Simulation summary

## B2N3Sb (P6_3/m)
r2SCAN+rVV10 results
ρ: 4.518 g cm⁻³
mean nearest-neighbor separation: 1.584 angstrom
lattice parameter a: 4.967 angstrom
length of lattice vector c: 6.379 angstrom
average of the 3 shortest interatomic distances from the Sb site: 2.188 angstrom

## corundum-type Mg4Ta2O9 (P-3c1), P-3c1 order with 67% unlike pairs
GGA-PBEsol results
ρ: 6.140 g cm⁻³
mean nearest-neighbor separation: 1.984 angstrom
lattice parameter a: 5.187 angstrom
length of lattice vector c: 14.00 angstrom
observed: Mg4Ta2O9 (P-3c1): a = 5.165, c = 14.046 Å (diffraction)

## ScCuOTe (R-3m)
r²SCAN results
ρ: 6.153 g cm⁻³
mean nearest-neighbor separation: 2.310 angstrom
lattice parameter a: 3.852 angstrom
length of lattice vector c: 31.76 angstrom
average of the 4 shortest interatomic distances from the Te site: 2.604 angstrom

## Ag8Al (C2/m)
GGA-PBEsol results
ρ: 9.958 g cm⁻³
length of lattice vector c: 4.077 angstrom
conventional unit-cell parameter β: 115.4 deg

## Pd12Ta (Im-3)
GGA-PBEsol results
ρ: 12.21 g cm⁻³
mean nearest-neighbor separation: 2.648 angstrom
lattice parameter a: 7.348 angstrom
average of the 12 shortest interatomic distances from the Ta site: 2.648 angstrom

## magnetite (Fe3O4) (Fd-3m), +1% uniaxial strain along [110]
r²SCAN results
ρ: 5.261 g cm⁻³
mean nearest-neighbor separation: 1.926 angstrom
minimum first-shell distance around Fe: 1.875 angstrom
distance from iron to the furthest atom in its first coordination sphere: 2.076 angstrom
mean strain normal to the load axis: -0.301 %
observed: unstrained Fe3O4 (magnetite, Fd-3m): density = 5.17 g/cm³ (specific gravity)

## Hg2Zn3Se2STe2 (P1), P1 order with 54% unlike pairs
GGA-PBEsol results
ρ: 6.595 g cm⁻³
mean nearest-neighbor separation: 2.471 angstrom
lattice parameter a: 7.285 angstrom
unit cell dimension b: 8.391 angstrom
length of lattice vector c: 9.391 angstrom

## InB4NP4 (R3m)
r²SCAN results
ρ: 3.822 g cm⁻³
mean nearest-neighbor separation: 1.908 angstrom
lattice parameter a: 3.044 angstrom
length of lattice vector c: 48.07 angstrom
average of the 4 shortest interatomic distances from the In site: 2.954 angstrom

## Sr2ZrPt3Sb4 (P-4m2)
GGA-PBEsol results
ρ: 9.338 g cm⁻³
mean nearest-neighbor separation: 2.856 angstrom
lattice parameter a: 4.568 angstrom
length of lattice vector c: 11.41 angstrom
Pt-site bond distance averaged over the first neighbor shell: 2.718 angstrom

## Ag3NbS3Te (R3m)
HSE results
ρ: 4.492 g cm⁻³
mean nearest-neighbor separation: 2.441 angstrom
lattice parameter a: 8.983 angstrom
length of lattice vector c: 10.16 angstrom
average of the 3 shortest interatomic distances from the Nb site: 2.303 angstrom

## N4Nb3Ta (C2/c)
r²SCAN results
ρ: 10.05 g cm⁻³
mean nearest-neighbor separation: 2.200 angstrom
lattice parameter a: 5.931 angstrom
unit cell dimension b: 10.28 angstrom
length of lattice vector c: 6.329 angstrom
conventional unit-cell parameter β: 117.9 deg

## Mg3Ni4V (R-3m)
r²SCAN results
ρ: 5.661 g cm⁻³
mean nearest-neighbor separation: 2.471 angstrom
lattice parameter a: 4.210 angstrom
length of lattice vector c: 20.56 angstrom
average of the 14 shortest interatomic distances from the Ni site: 2.751 angstrom